Calculated properties

When bulk MoTe2 (P63/mmc) is measured, the smallest direct gap is 1.03 eV (room-temperature photoluminescence). HSE06 predicts that a two-dimensional structure of hexagonal MoTe2 (P63mc, #186) (number of layers: 1) has a calculated direct gap Eg,dir of 1.520 eV.